{"formula": "Zr2Cu2Si2AsP", "sg": "P4mm", "xc": "r2SCAN", "volume [Å³ per atom]": 15.7}
{"formula": "Ag2CuSnSe3S", "sg": "Cm, #8", "xc": "r²SCAN+rVV10", "unscreened plasma energy of free electrons [eV]": 2.29, "least unscreened plasma energy over polarisations [eV]": 2.16, "lowest plasmon [eV]": 1.34, "width of clear window above plasmon [eV]": 0.00, "sunlight absorbed by an opaque piece [%]": 71, "daylight through a 10 nm film [%]": 65}
{"formula": "Zr3Zn11", "sg": "Immm, #71", "xc": "r2SCAN", "resistivity times mean free path along worst axis [×10⁻¹⁶ Ω m²]": 21.8}
{"formula": "(NO2)BF4", "sg": "P2_1/c, #14", "experimental value": "volume 12.36 Å³/atom (100 K, diffraction)", "xc": "r²SCAN+rVV10", "volume [Å³ per atom]": 11.8}